Simulation summary

* Ga6SbAs5 [P3m1, trigonal], +4.5% (11-20) biaxial strain: SevenNet-l3i5 (machine-learned potential) volume 26.2 Å^3/atom
* GeTiCSn [P3m1, trigonal], at the lattice parameters of GeSiCSn: DFT-PBE ⟨vF⟩ 1.890 10⁵ m/s
* WTiRu2O8 [P2/m, monoclinic]: DFT-r2SCAN shortest center-to-vertex distance in the Ti coordination polyhedron 1.928 Å, maximum first-shell bond length around titanium 1.997 Å
* Pb2CuCdO4 [P4/mmm, tetragonal], P = 3 GPa: DFT-PBE volume 16.5 Å^3/atom
* ordered In0.4Ga0.2Al0.4As [R3m, rhombohedral]: PBEsol+D3 calculated direct band gap 0.282 eV
* ordered In0.6Ga0.2Al0.2As [Cm, monoclinic]: SevenNet-l3i5 (machine-learned potential) bulk elastic modulus 54 GPa
* Sc2H3P3O9 [P63/m, hexagonal], +1.2% (0001) biaxial strain: DFT-PBE volume 14.8 Å^3/atom [lab value: unstrained Sc2H3P3O9 (P63/m): volume 13.52 Å³/atom (293 K, diffraction)]
* Fe3Co4Ni [Amm2]: DFT (LDA) net spin moment 1.74 μB per atom
* Hf2ZrSiO8 [R3m, rhombohedral], at the lattice parameters of Hf2ZrTiO8: DFT-PBEsol avg. NN distance rNN 2.065 Å, average Si-site bond length (8 nearest neighbors) 2.033 Å
* PbCd2SeTe2 [Imm2, orthorhombic]: PW91 (remark: doubtful) harmonic mean of the directional hole effective masses 0.695 mₑ
* GaAl3Sb4 [P-4m2], at 8 GPa: DFT (LDA) electron effective mass m* 0.29 mₑ
* MoReS2Se2 [P3m1, trigonal], P = 4.5 GPa: PBE+D3(BJ) volume 16.9 Å^3/atom
* CdFeNiO4 [Cmcm]: PBE+U cell parameter a 6.119 Å, b 9.274 Å, lattice parameter c 6.377 Å
* ordered W0.5Mo0.5S1.5Se0.5 [P3m1, trigonal], -1% (0001) biaxial strain: optB88-vdW harmonic mean of the directional hole effective masses 0.851 mₑ, strain-induced change in total energy 3.219 meV/atom, average in-plane normal stress (+ tensile, − compressive) -2.754 GPa
* ordered In0.4Ga0.2Al0.4P [Cm, monoclinic], -1% (001) biaxial strain: MACE-MPA-0 (machine-learned potential) strain-induced change in total energy 1.854 meV/atom, average in-plane normal stress (+ tensile, − compressive) -1.291 GPa
* La4O3S3 [P2/m, monoclinic], P = 4.5 GPa: DFT-PBEsol calculated band-gap energy 1.09 eV
* ordered Ge0.5Si1.5C3 [Cm, monoclinic], +2% (001) biaxial strain: MACE-MPA-0 (machine-learned potential) (remark: doubtful: this method may have relaxed the cell to another structure than the given one) strain-induced change in total energy 4.703 meV/atom, average in-plane normal stress (+ tensile, − compressive) 3.518 GPa
* La2GaScO6 [P4/mmm, tetragonal]: DFT (LDA) D_calc 6.749 g/cm³, avg. NN distance rNN 2.090 Å, cell parameter a 3.937 Å, lattice parameter c 7.754 Å, average Sc-site bond length (6 nearest neighbors) 1.983 Å
* strontium zirconate [R3m, rhombohedral]: PET-MAD-S 1.6+D3(BJ) (machine-learned potential) (remark: without LO-TO splitting) ω_max(Γ) 574 1/cm
* NbMoSe4 [Pmma, orthorhombic], P = 2 GPa: r2SCAN+rVV10 (remark: doubtful) DOS near EF (about ±0.4 eV) 0.468 states/eV per atom
* BaPb2Bi2 [P-3m1]: LAK (remark: doubtful: it relaxed to a cell whose proportions differ from the given one's by over 8%) electron effective mass m* 0.27 mₑ
* MoSSe [P-6m2, hexagonal], +3.6% (0001) biaxial strain: PBE+D3(BJ) cell parameter a 3.325 Å, lattice parameter c 12.23 Å, D_calc 5.872 g/cm³, avg. NN distance rNN 2.490 Å, shortest center-to-vertex distance in the Mo coordination polyhedron 2.444 Å, maximum first-shell bond length around molybdenum 2.536 Å
* marcasite-type RuAs2 [Pnnm]: DFT (LDA) volume 16.3 Å^3/atom [lab value: volume 16.61 Å³/atom (diffraction)]
* HfZrVS6 [P3m1, trigonal], at the lattice parameters of HfZrVSe6: DFT-PBEsol net spin moment 0.11 μB per atom